With r2SCAN, we obtain for Hg4AgBa2Sb3 [No. 115] a cell volume per atom of 30 Å³ per atom.

With r2SCAN, we obtain for Al3Pt2 [No. 164] a cell volume per atom of 16 Å³ per atom.

Calculations on PbSnZn2As2Sb2 [No. 42] with PET-OMAD-S (machine-learned potential) yield a cell volume per atom of 29 Å³ per atom.

Calculations on ordered CsBaP0.5As0.5 [No. 99] with AM05 yield a cell volume per atom of 43 Å³ per atom.

Calculations on ordered Hf2.5Zr1.5PtCu [No. 8] (at a pressure of 6 GPa) with PBEsol yield a cell volume per atom of 18 Å³ per atom.

Calculations on Rh2CdSe4 [No. 12] with r2SCAN yield a cell volume per atom of 22 Å³ per atom.

With rev-vdW-DF2, we obtain for Pt3MoSe6Te2 [Pmm2] a cell volume per atom of 22 Å³ per atom.

With MACE-MPA-0 (machine-learned potential), we obtain for Ni3Co4Ag [No. 156] ((0001)-plane biaxial strain: -1.5%) a cell volume per atom of 12 Å³ per atom.

Calculations on SOCl2 (sulfurous oxychloride) [No. 14] (at a pressure of 4 GPa) with SevenNet-0+D3(BJ) (machine-learned potential) yield a cell volume per atom of 17 Å³ per atom.

Calculations on ZrB12 (zirconium dodecaboride) [No. 225] ((001)-plane biaxial strain: -1%) with PBEsol yield a cell volume per atom of 8 Å³ per atom. When unstrained ZrB12 (Fm-3m) is measured, the volume is 7.82 Å³/atom (293 K, diffraction).

With r2SCAN, we obtain for Cu2LaO4 [No. 88] a cell volume per atom of 12 Å³ per atom.

With PET-OMat-S (machine-learned potential), we obtain for Ni5Si [No. 65] ((001)-plane biaxial strain: +0.8%) a cell volume per atom of 11 Å³ per atom.

Calculations on Ga2Tl [No. 139] with LDA yield a cell volume per atom of 21 Å³ per atom.

Calculations on Mo7Ru [Im-3m] with LDA yield a cell volume per atom of 15 Å³ per atom.

With r2SCAN, we obtain for Zn4AuHf [No. 191] a cell volume per atom of 16 Å³ per atom.

Calculations on Bi2O2Te (bismuth oxytelluride) [No. 139] ((100)-plane biaxial strain: +2.4%) with PET-OMAD-S (machine-learned potential) yield a cell volume per atom of 20 Å³ per atom.

Calculations on Pd3Te8 [No. 148] (at a pressure of 8 GPa) with MS0 yield a cell volume per atom of 22 Å³ per atom.

With r2SCAN, we obtain for In4La3Ge2 [No. 12] ((001)-plane biaxial strain: +3%) a cell volume per atom of 29 Å³ per atom.

Calculations on TiTe [Cmcm] with AM05 yield a cell volume per atom of 21 Å³ per atom. Measurements on TiTe (P63/mmc) find a volume of 20.34 Å³/atom (diffraction).

Calculations on tetragonal Heusler Rh2MnSb with optB88-vdW yield a cell volume per atom of 16 Å³ per atom.

With PBEsol, we obtain for AlZn2AgTe4 [No. 121] a cell volume per atom of 29 Å³ per atom.

With PBEsol, we obtain for In3GeBi [No. 11] a cell volume per atom of 26 Å³ per atom.

Calculations on In3AlO6 [R3] (at 9 GPa) with r2SCAN yield a cell volume per atom of 11 Å³ per atom.

Calculations on ordered In0.5Al0.5Cl3 [No. 5] with r2SCAN+rVV10 yield a cell volume per atom of 24 Å³ per atom.